At the PET-OMat-S (machine-learned potential) level, rhombohedral Cs₂Rb₂PCl (space group R3̄m) shows a bulk modulus of 9 GPa.

According to DFT (PBEsol), hexagonal WMoN₂ (tungsten molybdenum nitride) (space group P6₃/mmc) has a bulk modulus of 398 GPa.

According to MACE-MPA-0 (machine-learned potential), HfTa2NbO8 (space group Imm2) has a bulk modulus of 235 GPa.

At the RPBE level, tetragonal PbLi₂NP (space group P4/mmm) (at the lattice parameters of Li₂PbNAs) shows a bulk modulus of 44 GPa.

According to PET-MAD-S 1.6 (machine-learned potential), tetragonal Sr₂AsH (space group P4/mmm) has a bulk modulus of 38 GPa.

According to vdW-DF2, cubic intermetallic Li₃Zn (space group Fm3̄m) has a bulk modulus of 24 GPa.

At the PET-OMat-S (machine-learned potential) level, CoNi3Ge2Si2 (space group Pmm2) (remark: doubtful) shows a bulk modulus of 158 GPa.

According to PET-OMAD-S (machine-learned potential), trigonal MgCdZnSe₃ (magnesium cadmium zinc selenide) (space group P3m1) has a bulk modulus of 52 GPa.

When BeTe (F-43m) is measured, the bulk modulus is 66.8 GPa (zinc blende (B3), powder, 300 K). According to GFN1-xTB (tight binding), B3 BeTe has a bulk modulus of 88 GPa.

At the DFT (PBE) level, cubic NaBaIn₃P₄ (sodium barium indium phosphide) (space group P4̄3m) shows a bulk modulus of 41 GPa.

According to DFT-LDA, hexagonal B₂NP (space group P6̄m2) has a bulk modulus of 97 GPa.

According to MACE-MPA-0 (machine-learned potential), Fe2CoPt (space group Amm2) has a bulk modulus of 196 GPa.

According to Stillinger-Weber (force field), trigonal Zn₅HgS₆ (zinc mercury sulfide) (space group P3m1) has a bulk modulus of 78 GPa.

At the PET-OMat-S (machine-learned potential) level, trigonal FeCoSi (iron cobalt silicide) (space group P3̄m1) shows a bulk modulus of 196 GPa.

At the MACE-MPA-0 (machine-learned potential) level, trigonal Hf₂ZrC₂N (space group P3m1) shows a bulk modulus of 272 GPa.

According to SevenNet-0 (machine-learned potential), trigonal Au₂ScGaSe₄ (gold scandium gallium selenide) (space group P3̄m1) has a bulk modulus of 53 GPa.

At the CHGNet 0.3.0 (machine-learned potential) level, rhombohedral InAsNi₂O₆ (space group R3) shows a bulk modulus of 133 GPa.

According to CHGNet 0.3.0 (machine-learned potential), BaCd2P2 (space group P-3m1) (on the lattice of BaCd2As2) has a bulk modulus of 29 GPa.

At the SevenNet-0 (machine-learned potential) level, rhombohedral TiMg₂SiO₆ (space group R3) shows a bulk modulus of 168 GPa.

At the rigid-ion Morse (force field) level, hexagonal Mg₂Ge₃O₈ (space group P6₃mc) shows a bulk modulus of 168 GPa.

At the PET-OMat-S (machine-learned potential) level, ZrVN2 (space group Pmm2) shows a bulk modulus of 261 GPa.

According to PET-OMAD-S (machine-learned potential), orthorhombic intermetallic Au₃Ag₃Sn₂ (space group Pmm2) has a bulk modulus of 100 GPa.

According to PET-OMAD-S+D3(BJ) (machine-learned potential), B2Al2P3As (space group Amm2) has a bulk modulus of 111 GPa.

In experiments on Ru (hcp, P63/mmc), the bulk modulus is 320.8 GPa. According to DFT (PBE), fcc Ru has a bulk modulus of 319 GPa.

At the PET-OMat-S (machine-learned potential) level, Hf4ZrC5 (space group I4/mmm) shows a bulk modulus of 231 GPa.

According to DFT-LDA, TlBiO3 (space group Pm-3m) has a bulk modulus of 112 GPa.

At the SevenNet-0 (machine-learned potential) level, tetragonal Sr₂HfTiO₆ (strontium hafnium titanium oxide) (space group P4/m) shows a bulk modulus of 162 GPa.

At the PET-OMAD-S (machine-learned potential) level, Ga7N4P3 (space group R3m) shows a bulk modulus of 116 GPa.

According to PET-OMAD-S (machine-learned potential), rhombohedral Ga₄PAs₂Sb (space group R3m) has a bulk modulus of 62 GPa.

At the SevenNet-0 (machine-learned potential) level, rhombohedral Sc₂Ga₂AlN₅ (scandium gallium aluminum nitride) (space group R3m) shows a bulk modulus of 215 GPa.

At the DFT (PBE) level, orthorhombic AlGaAsSb (space group Pmm2) shows a bulk modulus of 53 GPa.

In the lab, Mg (P63/mmc) shows a bulk modulus of 35.5 GPa (hcp, 298 K, self-consistent average of single-crystal elastic constants). At the PET-OMat-S (machine-learned potential) level, hcp Mg (space group P63/mmc) (started as hcp) shows a bulk modulus of 31 GPa.